trigonal PtSn₂S₆ [P3̄m1, No. 164], arsenic-for-sulfur substitution (site 1 of 3), 1 of 24 replaced by DFT (LDA) (remark: doubtful: the moment doesn't fit the electron count, so bands are partly filled on this k-mesh) -> net spin moment of the cell 0.626 μB, largest spin moment on one atom 0.081 μB
cubic GaV₄S₈ (001) surface [F4̄3m, No. 216], film 9.6 angstroms in thickness by DFT (LDA) -> density of states within about 0.2 eV of the Fermi level 0.728 states/eV per atom, spin polarisation near the Fermi level 12.90 %, largest spin moment on one atom 0.596 μB
wurtzite CdS [P63mc], (11-20) surface, 8.3 Å film by HSE06@PBE -> ionization potential 6.78 eV [observed: CdS (P63mc): ionisation energy 7.26 eV (photoemission)]
trigonal Al₅GaP₆ [P3m1, No. 156], neutral aluminum vacancy (site 3 of 5), 36 atoms/cell by DFT-PBEsol (remark: doubtful: the moment doesn't fit the electron count, so bands are partly filled on this k-mesh) -> net spin moment of the cell 0.847 μB, largest spin moment on one atom 0.206 μB
tetragonal RuHfSr₂O₆ [I4/m, No. 87], fluorine-for-oxygen substitution (6-fold site), 16.7% F-doped by DFT-PBE (remark: doubtful) -> density of states within about 0.4 eV of the Fermi level 0.281 states/eV per atom, spin polarisation near the Fermi level -67.13 %
monoclinic Al₂GaInS₆ (010) surface [Cm, No. 8], film 7.4 angstroms in thickness by HSE06@PBE -> ionization potential 6.13 eV
cubic KCsS (110) surface [F4̄3m, No. 216], film 10.9 angstroms in thickness by PBE+D3(BJ) -> electron affinity 1.39 eV
tetragonal Ga₂BaLi₂ (100) surface [I4/mmm, No. 139], film 7.4 angstroms in thickness by DFT-PBEsol (remark: doubtful) -> density of states within about 0.2 eV of the Fermi level 0.438 states/eV per atom
monoclinic Rh₃Te₄ [C2/m, No. 12] by DFT-PBEsol -> density of states within about 0.4 eV of the Fermi level 0.570 states/eV per atom
rhombohedral CuGaS₂ (copper gallium disulfide) [R3̄m, No. 166] by DFT-r2SCAN -> lattice constant a 3.525 Å, lattice constant c 17.40 Å
monoclinic Ge₂SSe [P2₁/m, No. 11], 2D sheet, 1 ML by HSE06@PBE -> electron affinity 3.10 eV
Sc2O3 [P-3m1], (0001) surface, 16.7 Å film by DFT-PBE -> electron affinity 3.18 eV
monoclinic PdPt₅Si₃ [C2, No. 5], gold-for-palladium substitution, 1 of 4 replaced by PET-OMat-S (machine-learned potential) -> substitution energy 1.19 eV
rhombohedral VScNO (112̄0) surface [R3m, No. 160], film 7.5 angstroms in thickness by DFT-PBE (remark: doubtful) -> work function 2.39 eV
kotulskite (palladium monotelluride) by DFT-PBEsol -> theoretical band gap 0.00 eV [observed: band gap 0 eV (a metal, no gap)]
tetragonal AuO₂ (gold dioxide) [I4₁/amd, No. 141] by DFT-PBEsol -> volume 13.6 Å³/atom